| Crystal | Symmetry | System | Method | Remark | Top optical phonon [cm-1] | observed |
|---|---|---|---|---|---|---|
| zinc-blende BeSe | F-43m | at 5 GPa | MACE-MPA-0+D3(BJ) (machine-learned potential) | without LO-TO splitting | 510 | BeSe (F-43m): highest zone-centre phonon = 501 cm⁻¹ (film, Raman scattering) |
| IrPtNiAl₃ | P4mm | - | r²SCAN | without LO-TO splitting | 407 | - |
| HgBe₂S₃ | P3m1 | - | PBEsol | without LO-TO splitting | 628 | - |
| MgCaO₂ | R3̄m | - | rigid-ion Morse (force field) | without LO-TO splitting | 622 | - |
| WMoCSi | Pmm2 | - | PBEsol | without LO-TO splitting | 565 | - |
| AlB2-type LuB2 | P6/mmm | - | PBEsol | without LO-TO splitting | 703 | - |
| CaPb₂Bi₂ | P3̄m1 | - | LDA | without LO-TO splitting | 123 | - |
| CdPbO₃ | R3̄c | - | PBEsol | without LO-TO splitting | 537 | - |
| Cd₂STe | P4̄m2 | - | PBEsol | without LO-TO splitting | 235 | - |
| ZrWAlC | P6̄m2 | - | PET-OMAD-S (machine-learned potential) | without LO-TO splitting | 644 | - |
| marcasite-type FeSe₂ | - | +2.4% biaxial strain in the (100) plane | PBEsol | without LO-TO splitting | 309 | - |
| half-Heusler LiCdN | F4̄3m | - | PET-OMat-S (machine-learned potential) | without LO-TO splitting | 315 | - |
| GaAlP₂ | P4̄m2 | - | PBEsol | without LO-TO splitting | 451 | - |
| LiGa2Sn | Fm-3m | - | PET-OMat-S (machine-learned potential) | without LO-TO splitting | 176 | - |
| chalcopyrite AgAlSe₂ | - | - | PET-OMAD-S (machine-learned potential) | without LO-TO splitting | 349 | - |
| AlAs | - | - | r2SCAN+D3(BJ) | without LO-TO splitting | 365 | highest zone-centre phonon = 363 cm⁻¹ (zinc blende, Raman) |
| Rb₂NaRhF₆ | Fm3̄m | - | PBEsol | without LO-TO splitting | 542 | - |
| PdIn | Pm-3m | - | PBEsol | without LO-TO splitting | 145 | - |
| rock-salt AgCl | Fm-3m | at 4 GPa | PBEsol | without LO-TO splitting | 145 | AgCl (Fm-3m) at ambient pressure: highest zone-centre phonon = 105 cm⁻¹ (290 K, far-infrared reflection) |
| TaWMoP₃ | P3m1 | - | r²SCAN | without LO-TO splitting | 428 | - |
| Ga₂AlN₃ | P3m1 | +2% biaxial strain in the (0001) plane | PBEsol | without LO-TO splitting | 731 | - |
| zincblende CdS | F4̄3m | - | LDA | without LO-TO splitting | 246 | CdS (F-43m): highest zone-centre phonon = 246 cm⁻¹ (film, 4.1 nm, 100 K, in situ resonant Raman) |
| hexagonal NiSe | P6₃/mmc | - | PBEsol | without LO-TO splitting | 233 | - |
| LiBPbO₄ | I4̄ | on the lattice of LiBGeO4 | PBEsol | without LO-TO splitting | 1009 | - |